Calculated properties

Task: estimate the r2SCAN+rVV10 result for KSbTe$_{2}$ [R$\bar{3}$m, no. 166].
Answer: cell volume per atom 35 Å³/atom

Task: estimate the r2SCAN result for Na$_{2}$Co$_{2}$PtTe$_{6}$ (sodium cobalt platinum telluride) [P$\bar{3}$1m, no. 162].
Answer: cell volume per atom 27 Å³/atom

Task: estimate the r2SCAN result for ScZr$_{5}$Be$_{2}$B$_{10}$ (scandium zirconium beryllium boride) [C2/m, no. 12].
Answer: cell volume per atom 11 Å³/atom

Task: estimate the r2SCAN result for Cs8KYZr3As8 [C2].
Answer: cell volume per atom 40 Å³/atom

Task: estimate the PBEsol result for KCaHS [R3m].
Answer: cell volume per atom 23 Å³/atom

Task: estimate the r2SCAN result for Cs$_{3}$K$_{3}$Pd$_{2}$PtC$_{6}$ [Cm, no. 8].
Answer: cell volume per atom 27 Å³/atom

Q: What does HSE06 give for Ru3ZnSi4 [P-4n2]?
A: The cell volume per atom is 13 Å³/atom.

Task: estimate the r2SCAN+rVV10 result for AuAsTe [C2/c, no. 15].
Answer: cell volume per atom 25 Å³/atom

Task: estimate the r2SCAN result for Y5Ru2O12 [C2/m].
Answer: cell volume per atom 13 Å³/atom

Task: estimate the r2SCAN result for LiLu$_{2}$AgMg$_{8}$S$_{12}$ [P2/m, no. 10].
Answer: cell volume per atom 19 Å³/atom

Task: estimate the r2SCAN+rVV10 result for Hg$_{9}$Po$_{4}$Se$_{5}$ [I$\bar{4}$m2, no. 119].
Answer: cell volume per atom 33 Å³/atom

Q: What does r2SCAN give for Li$_{6}$CuH$_{8}$ (lithium copper hydride) [Fm$\bar{3}$m, no. 225]?
A: The cell volume per atom is 8 Å³/atom.

Q: What does r2SCAN+U give for Gd3BiTi4O14 [P21]?
A: The cell volume per atom is 12 Å³/atom.

Q: What does r2SCAN give for NaZnGa$_{3}$As$_{2}$Se$_{2}$ [P3m1, no. 156]?
A: The cell volume per atom is 23 Å³/atom.

Task: estimate the r2SCAN result for Sr$_{4}$TiTa$_{3}$O$_{12}$ (strontium titanium tantalum oxide) [Cmmm, no. 65].
Answer: cell volume per atom 13 Å³/atom

Q: What does HSEsol give for BeHgSi2As4 [I-4]?
A: The cell volume per atom is 21 Å³/atom.

Q: What does HSE06 give for MgSn2O5 [P-1]?
A: The cell volume per atom is 12 Å³/atom.

Task: estimate the r2SCAN+rVV10 result for CaY$_{3}$Te$_{3}$I$_{2}$ [P3m1, no. 156].
Answer: cell volume per atom 32 Å³/atom

Task: estimate the r2SCAN result for Ti$_{2}$VAl$_{5}$B$_{16}$ (titanium vanadium aluminum boride) [P6/mmm, no. 191].
Answer: cell volume per atom 8 Å³/atom

Q: What does HSE06 give for MgGeP2 [I-42d]?
A: The cell volume per atom is 22 Å³/atom.

Q: What does r2SCAN give for ordered Ge$_{0.9}$Si$_{0.1}$ [Imm2, no. 44]?
A: The cell volume per atom is 23 Å³/atom.

Q: What does r2SCANh give for GeWO4 [P-421m]?
A: The cell volume per atom is 10 Å³/atom.

Task: estimate the r2SCAN result for BaOs4Si4 [I4/m].
Answer: cell volume per atom 17 Å³/atom

Q: What does r2SCAN give for the Co-Cu-Al compound CoCu$_{3}$Al$_{6}$ [P$\bar{3}$m1, no. 164]?
A: The cell volume per atom is 14 Å³/atom.

Task: estimate the r2SCAN result for Ge$_{3}$Te$_{5}$S [Cc, no. 9].
Answer: cell volume per atom 37 Å³/atom

Q: What does r2SCAN give for YNb$_{3}$O$_{6}$ (yttrium niobium oxide) [P6$_{3}$/mcm, no. 193]?
A: The cell volume per atom is 13 Å³/atom.

Q: What does r2SCAN give for Li5SbO5 [C2/m]?
A: The cell volume per atom is 10 Å³/atom.
As measured, Li5SbO5 (C2/m) has a volume of 9.64 Å³/atom (diffraction).

Task: estimate the r2SCAN result for ZrNH [P$\bar{6}$2m, no. 189].
Answer: cell volume per atom 9 Å³/atom

Task: estimate the r2SCAN result for ScGa(BO3)2 [R-3].
Answer: cell volume per atom 9 Å³/atom

Task: estimate the r2SCAN result for ordered Hf$_{0.25}$Zr$_{0.75}$O$_{2}$ [P$\bar{4}$3m, no. 215].
Answer: cell volume per atom 11 Å³/atom

Task: estimate the r2SCAN+rVV10 result for the Nd-Th compound Nd$_{7}$Th [Fm$\bar{3}$m, no. 225].
Answer: cell volume per atom 34 Å³/atom

Q: What does r2SCAN give for the Ti-Ta compound Ti$_{3}$Ta$_{4}$ [P6/mmm, no. 191]?
A: The cell volume per atom is 18 Å³/atom.